Compound & Symmetry & Case & Theory & Mean atomic volume [Å³/atom] & observed \\
\hline
Au2 Pd2 Zn1 & #139 & - & optB88-vdW & 16.0 & - \\
Sn2 Ta1 V1 & #107 & 2 GPa & GGA-PBEsol & 20.0 & - \\
TiZn3 & P4/mmm & - & LDA & 13.7 & TiZn3 (Pm-3m): volume = 15.20 Å³/atom (diffraction) \\
Au2 Pd2 Sn1 & #139 & - & BEEF-vdW & 18.1 & - \\
Cr1 Mo1 W2 & #225 & - & AM05 & 14.5 & - \\
A15 vanadium-gallium & #223 & - & r²SCAN & 13.4 & - \\
Br1 H1 Te1 Zr1 & #160 & - & rVV10 & 21.6 & - \\
CdHgZn2TeSe3 & Cm & - & r²SCAN & 27.3 & - \\
Sn2SeTe & Pmm2 & - & r²SCAN & 30.6 & - \\
Ca1 Cd1 O7 V2 & #5 & - & GGA-PBEsol & 14.3 & - \\
Cl2 F1 O1 P1 & #14 & - & MACE-MPA-0+D3(BJ) (machine-learned potential) & 22.3 & - \\
ordered SiSe$_{0.5}$S$_{1.5}$ & #4 & - & rVV10 & 24.2 & - \\